Simulation summary

DySi3O [P2_1/m] / HSE06 (remark: 4f levels left out) / calculated band gap 1.31 eV
NaYSnTe3 [C2/m], temperature: 600, bands: hse06, carriers: holes, doping: 19 / strained cells' stresses (r2SCAN+rVV10) / longitudinal modulus, as AMSET was given it 71 GPa
CaZnSi [P63/mmc] / r2SCAN / formation energy -0.53 eV per atom
θ-Al2O3 [C2/m] / r2SCAN, of the electrons alone, at long wavelengths / birefringence 0.010 / refractive index 1.724 [measured: Al2O3 (phase not stated): refractive index = 1.77 (approximate); Al2O3 (sapphire, R-3c): size of the birefringence = 0.008 (single crystal, at 1053 nm)]
Ca2Ir2In [Immm] / PBEsol / volume 21.5 Å³ per atom
AuAsTe [C2/c], temperature: 300, bands: hse06, carriers: holes, doping: 19 / perturbation theory (r2SCAN) / electronic permittivity, as AMSET was given it 30.2
CaGdCoNi3(02-21) surface [R3m] / r2SCAN / surface energy 1.36 J/m²
Hg2SeS [Cmmm] / r2SCAN / volume 29.3 Å³ per atom
Ba3BiN [R-3m], temperature: 600, bands: hse06, carriers: holes, doping: 19 / AMSET without the carriers' screening of phonons (r2SCAN's bands fitted to HSE06's, with spin-orbit coupling) / Seebeck coefficient with 10¹⁹ holes per cm³ at 600 K by AMSET 258 μV/K / peak power factor with holes at 600 K by AMSET 4.3 μW/(cm K²) / peak power factor with holes at 600 K by AMSET along the best axis 5.3 μW/(cm K²) / ratio of the best axis's peak power factor with holes at 600 K by AMSET to the worst axis's at that doping 2.2 / peak figure of merit with holes at 600 K for an assumed lattice 0.23
MgAl3Si5 [P-43m], (211) surface / r2SCAN / surface energy 0.76 J/m²
Au2InSb [P-6m2] / r2SCAN / density 11.43 g/cm³ / energy above competing phases -4 meV/atom / cohesive energy 3.11 eV/atom / states at Fermi level 0.32 per eV per atom
AgScO2 [P2/c] / r2SCAN / volume 13.7 Å³ per atom
MoBO3 [R-3c] / r2SCAN+U / calculated band gap 3.54 eV
AcP [Fm-3m] / r2SCAN / net magnetic moment 0.00 μB per atom
Pr2Fe2O3S2 [I4/mmm] / r2SCAN / density 5.83 g/cm³ / energy above competing phases 55 meV/atom
GaAlSb2 [P-4m2], temperature: 300, mass of: Al, mass: 69.7 / Boltzmann equation in r2SCAN+rVV10, with Al's mass set to 69.7 / share of the lattice thermal conductivity that is tunnelling between modes at 300 K by the Boltzmann equation in r2SCAN, with one element's mass changed 0.11 % / share of the heat-carrying phonons' scattering that is by four-phonon collisions at 300 K by the Boltzmann equation in r2SCAN, with one element's mass changed 23.2 % / free path beyond which half of the heat is carried at 300 K by the Boltzmann equation in r2SCAN, with one element's mass changed 639.4 nm / lattice thermal conductivity along a at 300 K by the Boltzmann equation in r2SCAN, with one element's mass changed 37.62 W/(m K) / lattice thermal conductivity along b at 300 K by the Boltzmann equation in r2SCAN, with one element's mass changed 37.62 W/(m K) / lattice thermal conductivity along c at 300 K by the Boltzmann equation in r2SCAN, with one element's mass changed 36.92 W/(m K)
Sb3Se4 [C2/m] / r2SCAN+rVV10 / calculated band gap 0.00 eV
BaCu2O4 [P4/mnc] / HSE06+D3 / volume 15.2 Å³ per atom
Ga2OCl4 [P-1] / r2SCAN+rVV10 / calculated band gap 3.71 eV
Zr3CuO [Cmcm] / linear response in r2SCAN / electron-phonon coupling λ in r2SCAN, with any correction for spin-orbit coupling 0.73
CdGa2SiAs4 [I-42m] / r2SCAN+rVV10 / net magnetic moment 0.00 μB per atom
InSi2P [Pmn21] / r2SCAN+rVV10 / net magnetic moment 0.00 μB per atom
Ac2Ge2O7 [P21/c], temperature: 300 / r2SCAN / lattice thermal conductivity along c at 300 K by the Boltzmann equation in r2SCAN 1.20 W/(m K)
AcIn3 [P63/mmc], (10-11) surface / r2SCAN+rVV10 / surface energy 0.96 J/m²
Y2CrSbO7 [Imma] / a learned potential, at 300 K with vibrations, on a structure that the potential relaxed and DFT didn't / volume at 300 K with vibrations by a learned potential 11.96 Å³ per atom
R-niobium(V) oxide / HSE06 / calculated least direct gap 4.44 eV [measured: Nb2O5 (orthorhombic T-phase, Pbam): band gap = 3.42 eV (powder, UV-vis spectroscopy)]
La3Au3Sb4 [I-43d], temperature: 600, bands: hse06, carriers: holes, doping: 19 / perturbation theory (r2SCAN) / electronic permittivity, as AMSET was given it 22.5
YBi15O24 [Pm] / r2SCAN / formation energy -1.42 eV per atom
CdTe3 [C2/c] / r2SCAN+rVV10 / calculated least direct gap 0.59 eV
Li2IrSi3 [P6_3/mmc] / r2SCAN+rVV10 / shear modulus 78 GPa / Young's modulus 194 GPa
scandium carbodiimide [R-3c] / Boltzmann equation in r2SCAN / share of the lattice thermal conductivity that is tunnelling between modes at 300 K by the Boltzmann equation in r2SCAN 9.68 % / ratio of the best direction's lattice thermal conductivity to the worst's at 300 K by the Boltzmann equation in r2SCAN 1.64 / lattice thermal conductivity in its worst direction at 300 K by the Boltzmann equation in r2SCAN 4.06 W/(m K) / mean width of the phonons, as a share of their frequency, at 300 K by the Boltzmann equation in r2SCAN 2.22 % / mean lattice thermal conductivity in r2SCAN at 300 K 4.9 W/(m K)
MgMo2O4 [Fd-3m], double counting: following, bands: r2scan, kelvin: 600, wavelength: 633 / r2SCAN+DMFT at 600 K with no U on the anions, paramagnetic, from the conductivity under 0.5 eV (remark: as a metal, which may be false) / plasma energy of the conductivity under 0.5 eV by DMFT 3.47 eV